Calculated properties

## ilmenite-type TiSnO$_3$
HSE06 results
calculated band gap: 1.85 eV
experiment: band gap = 1.82 eV (powder, diffuse reflectance)

## Bi$_2$SnAu (100) [Pmmn], 5.9 Å film
HSE06 results
calculated band gap: 0.00 eV